DFT results

We ran r2SCAN+U on trigonal Ni6Al2O9 (P-31m) and found that its maximum magnetic moment on an individual atom is 1.65 μ_B, its saturation magnetization is 0.00 T and its energetic preference for ferromagnetism over the lowest-lying alternative ordering is -61 meV per magnetic atom.
When keutschite (AgCu2AsS4) is calculated with HSE06 hybrid DFT, the volume per atom is 19.8 Å³/atom.
We ran r2SCAN+rVV10 on the (201) surface of Ti2Pt2PbSn (P-4m2) (remark: may be polar) and found that its surface energy γ is 1.92 J m-2.
When Sc5ZrN6 (C2/m) is calculated with r2SCAN meta-GGA, the shear elastic modulus is 173 GPa and the Young's modulus is 412 GPa.
When tetragonal Ba4Sc2Nb10O17F2 (I4/mmm) is calculated with r2SCAN meta-GGA, the ΔHf is -2.86 eV per atom.
When the (100) surface of cubic Tl2MgO4 (Fd-3m) is calculated with r2SCAN meta-GGA, the surface energy γ is 0.91 J m-2.
We ran r2SCAN meta-GGA on monoclinic Ag2NiO2 (C2/m) and found that its volume per atom is 11.9 Å³/atom. In the lab, Ag2NiO2 (C2/m) shows a volume of 11.82 Å³/atom (diffraction).
We ran r2SCAN meta-GGA on ScIn3S6 (R3) and found that its bulk modulus is 84 GPa.
When monoclinic CaO2 (C2/c) is calculated with HSE06 hybrid DFT, the calculated direct gap Eg^dir is 5.33 eV.
We ran r2SCAN meta-GGA on rhombohedral AuInO2 (R-3m) and found that its volume per atom is 14.8 Å³/atom.
We ran r2SCAN meta-GGA on the (0001) surface of rhombohedral Sc4P3 (R-3m) and found that its surface energy γ is 1.15 J m-2.
We ran r2SCAN meta-GGA on the (100) surface of Mn8CoNiPt6 (P42/mcm) and found that its surface energy γ is 2.11 J m-2.
We ran RPBE on the (0001) surface of Ta3Pt3WSe6S8 (P-3) and found that its DFT (RPBE) adsorption energy for C* is 4.61 eV, its RPBE-calculated adsorption energy E_ads for CH3 is 1.23 eV and its DFT-RPBE adsorption energy of atomic carbon minus that of CH3 is 3.38 eV.
We ran the study of a defect (r2SCAN+rVV10, against HSE06's band edges) on a P atom occupying a S lattice site in triclinic Hf3Zr3Mo4N6S8Br4F2 (P1) and found that its ΔEf of the defect at midgap under optimal growth conditions for its formation is 2.47 eV.
We ran r2SCAN+rVV10 on cubic ordered In0.75Ga0.25Bi (P-43m) and found that its volume per atom is 32.3 Å³/atom.
We ran r2SCAN meta-GGA on Pt5Ga3 (Pbam) and found that its shear elastic modulus is 51 GPa and its Young's modulus is 141 GPa.